Simulation summary

MoCrN in P4/nmm was studied in MACE-MPA-0 (machine-learned potential), where its incompressibility equals 270 GPa.

Within PBEsol+DMFT, Cu₂NiSiSe₂Te₂ in C2 is found to have a maximum dynamically screened moment of a d shell in the paramagnetic state of 0.535 Bohr magnetons, a largest instantaneous d-shell magnetic moment of 1.037 Bohr magnetons and a mass enhancement m*/m of 1.676.

HfTiRu₂ in Fm3̄m (+1.2% biaxial strain in the (001) plane) was studied in mBEEF, where its cell volume per atom equals 15.6 Å³/atom.

Ti₅Si in R32 was studied in AM05, where its D(E) averaged from about 0.2 eV below to about 0.2 eV above EF equals 0.946 states/eV per atom.

NbCu₃ in P4/mmm was studied in LDA, where its D(E) averaged from about 0.2 eV below to about 0.2 eV above EF equals 0.533 states/eV per atom and its avg. Fermi velocity vF equals 5.219 10⁵ m/s.

W4Mo in C2/m was studied in PET-OMAD-S (machine-learned potential), where its cell volume per atom equals 15.6 Å³/atom.

LiMg₂AlSe₄ in I4̄ was studied in PBEsol, where its cell volume per atom equals 24.4 Å³/atom.

Within PET-OMAD-S (machine-learned potential), Si₅C in Imm2 (at 6 GPa) is found to have a cell volume per atom of 15.4 Å³/atom.

Within LDA, alpha-VIr in Cmmm is found to have a D(E) averaged from about 0.2 eV below to about 0.2 eV above EF of 0.659 states/eV per atom and an avg. Fermi velocity vF of 2.921 10⁵ m/s.

Within M06-SX, Cd2ZnSSe2 in P3m1 is found to have a calculated band-gap energy of 1.69 eV.

Within vdW-DF3-opt2, TaNb₃Se₂ in P4mm is found to have a calculated band-gap energy of 0.00 eV.

ZnN₆ in C2 was studied in PET-MAD-S 1.6 (machine-learned potential), where its cell volume per atom equals 14.4 Å³/atom.

Within LDA, VMnZn in I4mm is found to have a D(E) averaged from about 0.2 eV below to about 0.2 eV above EF of 0.619 states/eV per atom and an avg. Fermi velocity vF of 1.429 10⁵ m/s.

Within HSE06, BaSr₂Tl₃S₃Cl₃ in Cm (+2% biaxial strain in the (001) plane, other dimensions held) is found to have a calculated min. direct gap of 3.332 eV.

Within GW (G₀W₀@PBE), Mn₃Rh in Pm3̄m (+2.25% biaxial strain in the (001) plane) is found to have a D(E) averaged from about 0.2 eV below to about 0.2 eV above EF of 1.371 states/eV per atom and a near-EF spin polarization of 13.41 %.

CsHSe in Ama2 was studied in RS-DDH, where its calculated min. direct gap equals 4.812 eV.

MgY₂O₄ in Imma was studied in PBEsol, where its cell volume per atom equals 13.8 Å³/atom.

Within r2SCAN+D4, In4GaAs4Sb in R3m is found to have a cell volume per atom of 28.3 Å³/atom.

Ge₅C in P6̄m2 (on the lattice of Si5C) was studied in PBEsol, where its D(E) averaged from about 0.4 eV below to about 0.4 eV above EF equals 0.170 states/eV per atom.

SiP (silicon phosphide) in R3̄m was studied in evGW0@PBEsol, where its calculated band-gap energy equals 1.00 eV. When SiP (Cmc21) is measured, the band gap is 1.71 eV.

Within HSEsol, TaB in Cmcm (+0.8% biaxial strain in the (001) plane) is found to have a cell volume per atom of 11.1 Å³/atom. Measurements on unstrained TaB (Cmcm) find a volume of 11.21 Å³/atom (diffraction).

Within PET-OMAD-S (machine-learned potential), Sr₂CuO₃ (distrontium cuprate) in Immm (+1% biaxial strain in the (010) plane) is found to have a cell volume per atom of 14.4 Å³/atom. In experiments on unstrained Sr2CuO3 (Immm), the volume is 14.54 Å³/atom (diffraction).

Within PBEsol, YScPt4Al2 in P-6m2 is found to have a cell volume per atom of 17.5 Å³/atom.

CaZn₂Bi₂ in C2/m was studied in PBEsol, where its cell volume per atom equals 26.7 Å³/atom.